Computed values

compound; symmetry; theory; bulk modulus [GPa]; measured
copper indium diselenide (CuInSe2); P4/m; r2SCAN+rVV10; 34; CuInSe2 (I-42d): bulk modulus 72 GPa (X-ray diffraction in a diamond anvil cell)
Mo2O7V2; P-1; r²SCAN; 208; -
Sr2NCl; R-3m; r²SCAN; 53; -
As2MgZn2; P-3m1; r2SCAN+rVV10; 72; -
AsS2Ta; P-3m1; r²SCAN; 35; -
Ni5Pd7; C2/m; r²SCAN; 178; -
CoCs2O12Te3; R-3m; r2SCAN+U; 124; -
Cs4Sb4TeS7; P-1; r2SCAN+rVV10; 18; -
IrK4O5; I4; r²SCAN; 30; -
K2MgO4Si; Pca2_1; r²SCAN; 65; -
AsGe8Sb2Te5Zr8; Cmm2; r²SCAN; 96; -
As2KSbSc4Te2; R-3m; r²SCAN; 56; -